DFT results

1. ordered Sc0.25In0.75N (Cm): DFT-r2SCAN r2SCAN-BTE κ_l ∥ a at room temperature 46.00 W/m·K, r2SCAN lattice thermal conductivity κ_L in the b direction at room temperature from the phonon Boltzmann equation 63.32 W/m·K, c-axis lattice thermal conductivity at room temperature from the Boltzmann transport equation with r2SCAN 47.86 W/m·K, phonon mean free path at 50% cumulative lattice thermal conductivity at room temperature (BTE, r2SCAN) 200.9 nm, directionally averaged lattice thermal conductivity κ_l at room temperature for a monoisotopic composition (Peierls–Boltzmann equation, r2SCAN) 52.57 W/m·K, four-phonon (4ph) share of scattering among the phonons responsible for heat transport at room temperature from the Peierls–Boltzmann equation in r2SCAN 5.0 %
2. CuTi2Ge4 (Cmcm): DFT-r2SCAN magnetic moment 0.00 Bohr magnetons per atom
3. chalcopyrite MgGeP2: DFT-r2SCAN theoretical density 2.99 g/cm^3, energy relative to competing phases 5 meV/atom, cohesive energy (E_coh) 3.50 eV/atom; vs measured: MgGeP2 (sphalerite, F-43m): density = 2.92 g/cm³ (298 K, X-ray)
4. Ga8O18B4 (Cm), temperature: 300, grain: 1: DFT-r2SCAN c-axis lattice thermal conductivity at room temperature from the Boltzmann transport equation with r2SCAN 4.37 W/m·K
5. Zr3SnN (Cmcm): DFT-r2SCAN shear modulus of elasticity 70 GPa, Young modulus 181 GPa
6. wurtzite MgTe (P63mc): DFT-HSE06 theoretical electronic band gap 3.38 eV; vs measured: band gap = 3.49 eV (β, wurtzite, direct)
7. monoclinic Li2SnO3 (C2/c): G0W0@r2SCAN theoretical E_g,dir − E_g (G0W0, no excitonic effects) 0.12 eV
8. Na2RbAsO4 (I-42m): DFT-r2SCAN shear modulus of elasticity 24 GPa, Young modulus 61 GPa
9. wurtzite-kesterite ZnAg2SiS4: DFT-HSE06 theoretical smallest valence-to-conduction band separation at the same k-point 3.10 eV; vs measured: optical gap = 3.28 eV (at an unstated temperature, by diffuse reflectance spectroscopy)
10. pyrochlore Mn2Y2O7: r2SCAN with the gap of HSE06, with independent particles film k at 193 nm 1.07, film n at 193 nm 1.64
11. Li2MgF4 (Pbam): Boltzmann equation in r2SCAN+rVV10 wave-like tunneling fraction of the lattice thermal conductivity at room temperature from the Boltzmann transport equation with r2SCAN 32.33 %, anisotropy factor κ_lat(max)/κ_lat(min) at room temperature from the BTE with the r2SCAN meta-GGA 1.86, r2SCAN BTE phonon thermal conductivity κ_ph in the direction of poorest heat conduction at room temperature 2.16 W/m·K, average relative linewidth ⟨Γ/ω⟩ at room temperature from the r2SCAN phonon Boltzmann equation 7.18 %, r²SCAN+rVV10 κ_l,avg at room temperature 3.01 W/m·K
12. UCd2O5 (C2/c): DD-r2SCANH with spin-orbit coupling theoretical electronic band gap 4.30 eV
13. AlGaFe (Pmmm): r2SCAN+DMFT at 600 K with a fixed double counting daylight transmittance of a 10 nm film of the metal from dynamical mean-field theory 34 %, energy gap of the paramagnetic phase in the DMFT optical-response calculation 0.0 eV, DMFT optical conductivity integrated up to 0.5 eV, normalized to the band-structure value 76 %, optical absorption coefficient α at λ = 5000 nm (DMFT) 36.8 per μm, R(5000 nm) from DMFT 90 %, α_sol (flat surface, DMFT) 53.2 %
14. BeZn3Te4 (P-43m), (210) surface plane: DFT-r2SCAN surface energy γ 0.44 J/m^2
15. Rh12U2Si7 (P-3): DFT-r2SCAN theoretical electronic band gap 0.00 eV
16. CrErO4 (I41/amd): DFT-r2SCAN theoretical density 6.12 g/cm^3, energy relative to competing phases -18 meV/atom
17. chalcopyrite SnZnP2: DFT-r2SCAN bulk modulus B_0 74 GPa; vs measured: bulk modulus = 69.4 GPa (chalcopyrite, 298 K)
18. Al9CrO18B2 (P1): r2SCAN+U theoretical density 3.02 g/cm^3, energy relative to competing phases 7 meV/atom
19. Ni4Zr3As4 (Immm), spin-orbit: if heavy: r2SCAN with the coupling to phonons Sommerfeld coefficient γ (r2SCAN, SOC-corrected where applicable) 12.87 mJ/(mol K²)
20. Al3Se4 (P-43m): DFT-PBEsol magnetic moment 0.00 Bohr magnetons per atom
21. Ac3TlO6 (Cmc21): DFT-HSE06 theoretical electronic band gap 2.95 eV
22. Zn3CuBa3 (C2/m): DFT-r2SCAN theoretical density 5.18 g/cm^3, energy relative to competing phases 47 meV/atom, cohesive energy (E_coh) 2.19 eV/atom, density of states at the Fermi level 0.68 per eV per atom
23. Be2SnGeP4 (I-4): ensemble Monte Carlo (on r2SCAN's valleys corrected by HSE06) (remark: with couplings borrowed from higher states) percentage fall in electron velocity from its maximum on doubling the field 9 %, peak electron drift velocity 1.07 10⁷ cm/s, E-field to attain 90% of max. electron velocity 47 kV/cm, Monte Carlo electron mobility along the field 510 cm²/(V s), average electron energy at 100 kV/cm 0.170 eV, average electron transit velocity for the first 50 nm traveled in a 100 kV/cm field 1.19 10⁷ cm/s
24. GaZn2NaTe4 (I-42m): DFT-r2SCAN magnetic moment 0.00 Bohr magnetons per atom
25. CuCdAlS3 (Cm): DFT-HSE06 theoretical smallest valence-to-conduction band separation at the same k-point 1.93 eV
26. PtNa2O2 (Immm), temperature: 300: Boltzmann equation in the hybrid HSE06 mean phonon thermal conductivity at room temperature from Boltzmann transport with the HSE06 hybrid functional 21.07 W/m·K, smallest principal value of the HSE06 BTE lattice thermal conductivity tensor at room temperature 6.78 W/m·K, κ_L anisotropy (max/min) at room temperature from the HSE06 phonon BTE 7.10, mean frequency-normalised phonon linewidth at room temperature from HSE06 Boltzmann transport 1.50 %, wave-like tunneling fraction of κ_L at room temperature from the Boltzmann transport equation with HSE06 0.81 %
27. TaTiN (P3m1): DFT-r2SCAN atomic volume 12.8 A^3/atom
28. SnSe2 (P21/c): r2SCAN+rVV10 magnetic moment 0.00 Bohr magnetons per atom
29. CuGaSeS (I212121): perturbation theory (r2SCAN) electronic dielectric constant supplied to AMSET 8.4
30. MgZnTe2 (P-4m2): HSEsol optical dielectric constant 6.16, lowest zone-center optical phonon frequency 55 cm^-1, max. Gamma-point phonon frequency (incl. LO/TO splitting) 306 cm^-1
31. InCdSbSe (R3m): Boltzmann equation in r2SCAN+rVV10 wave-like tunneling fraction of the lattice thermal conductivity at room temperature from the Boltzmann transport equation with r2SCAN 1.27 %, anisotropy factor κ_lat(max)/κ_lat(min) at room temperature from the BTE with the r2SCAN meta-GGA 1.06, r2SCAN BTE phonon thermal conductivity κ_ph in the direction of poorest heat conduction at room temperature 5.64 W/m·K, average relative linewidth ⟨Γ/ω⟩ at room temperature from the r2SCAN phonon Boltzmann equation 2.30 %, mean κ_lat at room temperature obtained by solving the phonon Boltzmann equation with r2SCAN force constants 5.85 W/m·K
32. Bi3Ba5O (I4/mcm): DFT-r2SCAN formation energy per atom -1.57 eV/atom